How well do first-principles methods describe hexagonal K3As?

### Formation energy
| source | value | notes |
|---|---|---|
| lab | -190 kJ/mol, or -0.48 eV/atom | formation enthalpy, 298 K, thermochemical tables |
| DFT-HSE06 | -0.363 eV/atom | calculated |
| DFT-PBE | -0.334 eV/atom | calculated |

### Density
| source | value | notes |
|---|---|---|
| lab | 2.14 g/cm³ | hexagonal, calculated density |
| DFT-PBE | 2.064 g/cm³ | calculated |
| DFT-HSE06 | 2.12 g/cm³ | calculated |

### Volume
| source | value | notes |
|---|---|---|
| lab | 36.99 Å³/atom | diffraction |
| PET-OMAD-S (machine-learned potential) | 36.49 Å³/atom | calculated |
| BEEF-vdW | 40.01 Å³/atom | calculated |
| PET-OMat-S (machine-learned potential) | 38.69 Å³/atom | calculated |
| DFT (LDA) | 33.98 Å³/atom | calculated |
| DFT-PBEsol | 36.55 Å³/atom | calculated |
| DFT-r2SCAN | 37.21 Å³/atom | calculated |
| DFT-PBE | 38.61 Å³/atom | calculated |
| DFT-HSE06 | 37.63 Å³/atom | calculated |

### Lattice constant c
| source | value | notes |
|---|---|---|
| lab | 10.24 Å | DO18 |
| lab | 10.242 Å | hexagonal |
| DFT-HSE06 | 10.29 Å | calculated |
| DFT-PBE | 10.38 Å | calculated |

### Lattice constant a
| source | value | notes |
|---|---|---|
| lab | 5.794 Å | Na3As type |
| lab | 5.78 Å | D0_18 |
| lab | 5.782 Å | Na3As type |
| lab | 5.79 Å | DO18 |
| DFT-PBE | 5.865 Å | calculated |
| DFT-HSE06 | 5.811 Å | calculated |